compound, symmetry, case, method, remark, result, lab value
TaNbC₂(112̄0), P6̄m2, 9.1 Å slab, PBE, -, electronic density of states near the Fermi level (within about 0.2 eV) 0.561 states/eV per atom, -
CsGeBrCl2, Cm, -, r²SCAN, -, average distance between each Cl atom and its closest neighbour 2.356 Å; average distance between each Br atom and its closest neighbour 2.602 Å, -
YN, P6₃/mmc, "neutral Y vacancy, 48-site supercell, μ_N at the N-rich limit", MACE-MPA-0+D3(BJ) (machine-learned potential), -, formation energy E_f 3.84 eV, -
Y2CoAgSb2, R3m, "Au substituting for Ag, 1 in 4", PBE, doubtful: it includes the strain energy of another functional's geometry, ΔE_sub -0.81 eV, -
Si₂CGe(112̄0), R3m, 5.1 Å slab, PBEsol, -, work function φ 4.87 eV, -
ZrSnS2Se2, Pm, -, r2SCAN+rVV10, -, electronic density of states near the Fermi level (within about 0.2 eV) 0.105 states/eV per atom, -
MgCuZn, Imma, -, vdW-DF-cx, -, electronic density of states near the Fermi level (within about 0.4 eV) 0.255 states/eV per atom, -
Bi₂O₂S(1 0 1), I4/mmm, 7.4 Å slab, PBE, -, E_vac − E_CBM 2.90 eV, -
Li₂Bi₂Se₃S, Imm2, -, LDA, -, a 5.605 Å; b lattice parameter 5.688 Å; length of lattice vector c 11.24 Å; theoretical density 6.497 g/cm^3; avg. NN distance rNN 2.737 Å; minimum interatomic distance 2.653 Å, -
ReCoB, -, "thin film exposing the (100) face, with a thickness of about 8 Å", PBE, -, electronic density of states near the Fermi level (within about 0.2 eV) 0.845 states/eV per atom, -
MoSeTe, P21/m, "sheet, 2 layers", LDA, -, electronic density of states near the Fermi level (within about 0.2 eV) 0.353 states/eV per atom, -
Hf2TiCN2, Imm2, "neutral Hf-on-Ti antisite, 30-atom cell, from the pure elements", PBE, -, formation energy E_f -0.13 eV, -
half-Heusler MnNiAs(1 1 0), -, 6.0 Å slab, r²SCAN, -, electronic density of states near the Fermi level (within about 0.2 eV) 0.398 states/eV per atom; spin polarization near the Fermi level 45.11 %; maximum atom-resolved spin moment 4.090 Bohr magnetons, -
GeS, R3m, biaxially strained by -3% in the (0001) plane, PBE, doubtful, length of lattice vector c 10.57 Å, -
Zn₃CdP₈, C222, -, PBE+D3, -, conduction-band effective mass 0.26 mₑ, -
Fe₂Ni₃, -, "thin film exposing the (001) face, slab thickness ca. 13 Å, Miller indices {110} in the underlying cubic lattice, Pt substitution at the outermost Ni positions", AM05, -, electronic density of states near the Fermi level (within about 0.2 eV) 0.963 states/eV per atom; spin polarization near the Fermi level -64.42 %; maximum atom-resolved spin moment 2.876 Bohr magnetons, -
Cd3SSeTe, P3m1, under -1.5% of biaxial strain in the (0001) plane (on the ordered crystal's own axes), PBEsol, -, a 4.270 Å; length of lattice vector c 10.81 Å, -
orthorhombic MgGeN₂, Pna2₁, -, MACE-MPA-0+D3(BJ) (machine-learned potential), -, cell volume per atom 11.9 A^3/atom, -
CrMoCN, P3m1, "Ti-for-Mo substitution, 1 out of 9", PBE, doubtful, electronic density of states near the Fermi level (within about 0.4 eV) 0.453 states/eV per atom, -
InGaAlBSb₄, Cm, "Si-for-Ga substitution, 1 out of 4", r²SCAN, -, ΔE_sub 1.22 eV, -
In₂Ga₂Se₃Te, P3m1, "Sb-for-Te substitution, 1 out of 4", LDA, doubtful, total magnetic moment per cell 0.001 Bohr magnetons; maximum atom-resolved spin moment 0.000 Bohr magnetons, -
Sn3Si3N8, P-6, "neutral N vacancy (next to 2 Si), 28-atom cell, from the pure elements", BLYP, doubtful: it includes the strain energy of another functional's geometry, formation energy E_f 2.37 eV, -
Al₂PAs, P3m1, "neutral As vacancy, in-plane strain: +1.2% biaxial, plane: (0001), cell size: 36 atoms, μi = μi(pure element)", MACE-MPA-0 (machine-learned potential), -, formation energy E_f 3.47 eV, -
orthorhombic InVO₄, -, -, PBEsol, -, a 5.745 Å; b lattice parameter 8.547 Å; length of lattice vector c 6.648 Å; theoretical density 4.675 g/cm^3; avg. NN distance rNN 1.780 Å; average nearest-neighbor distance around V (CN = 4) 1.720 Å, "a = 5.733, b = 8.501, c = 6.559 Å (powder XRD, on the paper's own axes); InVO4 (phase not stated): density 4.61 g/cm³ (crystalline phase)"